Q: What does SCAN+rVV10 give for wurtzite InAs (#186) (under biaxial strain of +1.6% in the (10$\bar{1}$0) plane)?
A: The volume is 28.6 Å3/atom.
In the lab, unstrained InAs (F-43m) shows a volume of 27.79 Å³/atom (diffraction).

Task: estimate the HSE06 result for GaAl$_{2}$InAs$_{2}$P$_{2}$ (#8).
Answer: calculated band gap 1.69 eV